According to PET-MAD-S 1.6+D3(BJ) (machine-learned potential), InBNP (No. 156) (-2.4% biaxial strain in the (0001) plane, other dimensions held) has a lowest optical phonon at the zone centre (negative if imaginary) of 131.1 cm⁻¹. According to LDA, NaCu2 (No. 227) (on the lattice of NaAg2) has a bulk modulus of 12 GPa. At the PBE level, Ti6BSi2 (No. 189) (+2% biaxial strain in the (0001) plane) shows a strain normal to the (0001) plane of -1.580 %. According to SCAN, SiSn (No. 194) (remark: doubtful: it includes the strain energy of another functional's geometry) has a formation energy of 0.53 eV/atom. At the LDA level, TaWN2 (P3m1) (on the lattice of MoWN2) shows a density of states within about 0.4 eV of the Fermi level of 0.360 states/eV per atom. At the PBEsol level, CO2 (No. 46) (-2% biaxial strain in the (010) plane) shows a volume of 9.1 Å³/atom. In the lab, unstrained CO2 (Pa-3) shows a volume of 14.82 Å³/atom (150 K, diffraction). According to PBEsol, hcp Ir (remark: doubtful) has a mean Fermi velocity of 5.401 10⁵ m/s. According to PBEsol, Zn3TeO6 (R3) has a density of 6.488 g/cm³, a mean distance to the nearest neighbour of 1.966 Å, a lattice constant a of 5.196 Å, a lattice constant c of 13.79 Å and a mean distance from the Zn site to its 6 nearest neighbours of 2.131 Å. At the PBE level, W4MnFeB4 (No. 83) shows a formation energy of -0.41 eV/atom. According to LDA, MgZn3O4 (No. 156) (+0.8% uniaxial strain along [1-100]) has a volume of 11.5 Å³/atom. At the PBE+D3(BJ) level, SrAgAs (P63/mmc) shows a bulk modulus of 54 GPa. At the EAM (force field) level, C15 ZrW2 (-2.4% biaxial strain in the (001) plane) shows an energy relative to the unstrained cell of 25.75 meV/atom and a mean in-plane stress, positive in tension of -9.554 GPa. At the PBEsol level, Cr4AlPbC2 (P-6m2) shows a density of 8.028 g/cm³, a mean distance to the nearest neighbour of 2.171 Å, a lattice constant a of 2.965 Å, a lattice constant c of 12.66 Å and a mean distance from the Pb site to its 12 nearest neighbours of 2.926 Å. According to CHGNet 0.3.0 (machine-learned potential), Y3GeN3O2 (No. 42) (+1.5% biaxial strain in the (001) plane) has a volume of 13.3 Å³/atom. At the HSE06@PBE level, In3GaAl2N6 (No. 8) shows a calculated smallest direct gap of 1.831 eV. According to PBEsol, L12 Ni3Si has a mean Fermi velocity of 1.660 10⁵ m/s, a shear modulus (Hill average) of 117.9 GPa, a Young's modulus (Hill average) of 303.8 GPa, an elastic constant C11 of 351.7 GPa, an elastic constant C12 of 182.3 GPa and an elastic constant C44 of 147.2 GPa. As measured, Ni3Si (Pm-3m) has a Young's modulus of 139.3 GPa. At the r²SCAN+D3(BJ) level, W3MoSe2Te6 (No. 6) shows a lattice constant a of 6.197 Å, a lattice constant b of 3.437 Å, a lattice constant c of 14.13 Å, a density of 8.672 g/cm³, a mean distance to the nearest neighbour of 2.671 Å and a β of the conventional cell of 91.02 °. According to PBE, CaZnSSe (P3m1) has an electron effective mass of 0.21 m_e. According to PBE, NbVN2 (P3m1) has a volume of 12.0 Å³/atom. According to SevenNet-0+D3(BJ) (machine-learned potential), NaLaTi2O6 (Amm2) (-2.4% biaxial strain in the (010) plane) has a volume of 11.4 Å³/atom. At the r²SCAN+rVV10 level, LaLuO3 (No. 156) (+1.5% biaxial strain in the (0001) plane) shows an energy relative to the unstrained cell of 5.158 meV/atom and a mean in-plane stress, positive in tension of 4.000 GPa. At the MACE-MPA-0 (machine-learned potential) level, BiAs3Se2Te4 (Imm2) shows a formation energy of 0.02 eV/atom. At the LDA level, W2S3Se (No. 156) shows a calculated band gap of 0.79 eV. At the r2SCAN level, RbCSeF3 (P21/c) (remark: without LO-TO splitting) shows a highest zone-center phonon of 1063 cm-1.